When SrRu2O6 (P-31m) is measured, the band gap is 0.4 eV (single crystal, 10 K, Ru L3 RIXS).
Task: estimate the DFT-r2SCAN result for SrRu$_{2}$O$_{6}$ in P-31m.
Answer: theoretical smallest valence-to-conduction band separation at the same k-point 1.19 eV

Task: estimate the DFT-HSE06 result for kesterite Ag$_{2}$ZnSnTe$_{4}$.
Answer: theoretical smallest valence-to-conduction band separation at the same k-point 0.88 eV

Task: estimate the DFT-PBE result for RbBF4 in P-43m.
Answer: theoretical smallest valence-to-conduction band separation at the same k-point 7.17 eV

Task: estimate the r2SCAN+rVV10 result for Pt$_{2}$GaBr$_{7}$ in C2/m.
Answer: theoretical smallest valence-to-conduction band separation at the same k-point 1.44 eV

Q: What does DFT-HSE06 give for Ra$_{2}$LaNbO$_{6}$ in C2/m?
A: The theoretical smallest valence-to-conduction band separation at the same k-point is 4.56 eV, the mass per unit volume is 7.81 g/cm³ and the formation energy ΔE$_{cp}$ relative to the most competing phases is -10 meV atom⁻¹.

Task: estimate the DFT-HSE06 result for Y$_{2}$Bi$_{3}$O$_{6}$I$_{3}$ in Fmm2.
Answer: theoretical smallest valence-to-conduction band separation at the same k-point 3.24 eV

Task: estimate the DFT-r2SCAN result for Mg$_{2}$OsH$_{6}$ in Fm-3m.
Answer: theoretical smallest valence-to-conduction band separation at the same k-point 3.83 eV

Q: What does DFT-r2SCAN give for perovskite HgTiO$_{3}$ in R-3c?
A: The theoretical smallest valence-to-conduction band separation at the same k-point is 1.83 eV.

Task: estimate the r2SCAN+U result for CeMn3Cr4O12 (cerium manganese chromium oxide) in Im-3, no. 204.
Answer: theoretical smallest valence-to-conduction band separation at the same k-point 1.47 eV

Task: estimate the DFT-HSE06 result for Si$_{2}$(NH$_{3}$)O$_{4}$ in R3.
Answer: theoretical smallest valence-to-conduction band separation at the same k-point 6.62 eV, mass per unit volume 2.28 g/cm³ and formation energy ΔE$_{cp}$ relative to the most competing phases 45 meV atom⁻¹

Task: estimate the DFT-HSE06 result for Li5CuN2 in P6/mmm.
Answer: theoretical smallest valence-to-conduction band separation at the same k-point 1.96 eV and mass per unit volume 2.45 g/cm³

Task: estimate the DFT-HSE06 result for BaGeO3 in P212121.
Answer: theoretical smallest valence-to-conduction band separation at the same k-point 5.55 eV

Task: estimate the DFT-HSE06 result for RbTe in Pbam.
Answer: theoretical smallest valence-to-conduction band separation at the same k-point 1.70 eV

Task: estimate the DFT-r2SCAN result for AuVO$_{4}$ in C2/c.
Answer: theoretical smallest valence-to-conduction band separation at the same k-point 1.30 eV

Q: What does r2SCAN+U give for Ba$_{2}$CrF$_{6}$ in I4/mmm?
A: The theoretical smallest valence-to-conduction band separation at the same k-point is 1.58 eV.

Task: estimate the DFT-r2SCAN result for K2RuO4 in P-62m.
Answer: theoretical smallest valence-to-conduction band separation at the same k-point 1.37 eV

Q: What does DFT-HSE06 give for Ni$_{5}$V$_{2}$O$_{12}$ in P-1?
A: The theoretical smallest valence-to-conduction band separation at the same k-point is 2.27 eV.

Task: estimate the DFT-HSE06 result for cubic LaCuO$_{3}$.
Answer: theoretical smallest valence-to-conduction band separation at the same k-point 2.30 eV and mass per unit volume 7.39 g/cm³

Q: What does DFT-HSE06 give for RbBa$_{4}$Sb$_{3}$O in I4/mcm?
A: The theoretical smallest valence-to-conduction band separation at the same k-point is 1.66 eV.

Q: What does r2SCAN+U give for SrLaFeO4 in P4/nmm?
A: The theoretical smallest valence-to-conduction band separation at the same k-point is 2.84 eV.

Task: estimate the DFT-r2SCAN result for FePtSb in F-43m.
Answer: theoretical smallest valence-to-conduction band separation at the same k-point 0.37 eV

Task: estimate the DFT-HSE06 result for Ag$_{2}$ZnCl$_{4}$ in P2$_{1}$/m.
Answer: theoretical smallest valence-to-conduction band separation at the same k-point 3.11 eV

Task: estimate the r2SCAN+U result for FePO4 in Cmcm.
Answer: theoretical smallest valence-to-conduction band separation at the same k-point 2.32 eV

Task: estimate the HSEsol result for BaSrI$_{4}$ in P2/m.
Answer: theoretical smallest valence-to-conduction band separation at the same k-point 4.52 eV, theoretical SOC-corrected band gap 4.25 eV, mass per unit volume 4.09 g/cm³ and formation energy ΔE$_{cp}$ relative to the most competing phases 46 meV atom⁻¹

Task: estimate the HSEsol result for LiAgGa2S4 in I-4.
Answer: theoretical smallest valence-to-conduction band separation at the same k-point 3.20 eV, mass per unit volume 3.92 g/cm³ and formation energy ΔE$_{cp}$ relative to the most competing phases -3 meV atom⁻¹

Task: estimate the r2SCAN+U+rVV10 result for Rb$_{3}$FeCl$_{5}$ in Cmcm.
Answer: theoretical smallest valence-to-conduction band separation at the same k-point 3.25 eV

Q: What does DFT-HSE06 give for Au3NbTe4 in P-43m?
A: The theoretical smallest valence-to-conduction band separation at the same k-point is 1.76 eV.

Q: What does DFT-r2SCAN give for Cs3AgCoO4 in P1?
A: The theoretical smallest valence-to-conduction band separation at the same k-point is 1.52 eV.

Q: What does DFT-PBE give for K$_{3}$GaF$_{6}$ in Fm-3m?
A: The theoretical smallest valence-to-conduction band separation at the same k-point is 5.80 eV.

Q: What does DFT-HSE06 give for Ba2LaAl2NbO9 in P-3m1?
A: The theoretical smallest valence-to-conduction band separation at the same k-point is 4.44 eV.

Q: What does DFT-HSE06 give for MgMoTeO$_{6}$ in P2$_{1}$2$_{1}$2?
A: The theoretical smallest valence-to-conduction band separation at the same k-point is 4.28 eV.

Q: What does HSEsol give for KNa2BiCl6 in R3?
A: The theoretical smallest valence-to-conduction band separation at the same k-point is 5.11 eV, the theoretical SOC-corrected band gap is 4.03 eV, the mass per unit volume is 2.97 g/cm³ and the formation energy ΔE$_{cp}$ relative to the most competing phases is 7 meV atom⁻¹.